Computed values

formula & space group & case & method & calculated LDA band gap [eV] & observed \\
\hline
dihafnium silicide (Hf2Si) & I4/mcm, #140 & compare: elements & LDA & 0.00 & - \\
ScTiPt2 & Fm-3m, #225 & compare: mixture & LDA & 0.00 & - \\
BaCu2Sn2 & C2/m & compare: mixture & LDA & 0.00 & - \\
calcium thioaluminate (CaAl2S4) & I-4, #82 & compare: structure & LDA & 3.70 & CaAl2S4 (Fddd): band gap = 4.83 eV (single crystal, 13 K, optical absorption) \\
Zr5Sb4 & P6_3/mcm, #193 & compare: mixture & LDA & 0.00 & - \\
Ca2Sn5Sb & P4/mmm, #123 & compare: mixture & LDA & 0.00 & - \\
CaGa3 & Pm-3m, #221 & compare: mixture & LDA & 0.00 & - \\
YCoGa2 & Cmcm, #63 & compare: mixture & LDA & 0.00 & - \\
CaAu2Ge2 & I4/mmm, #139 & compare: mixture & LDA & 0.00 & - \\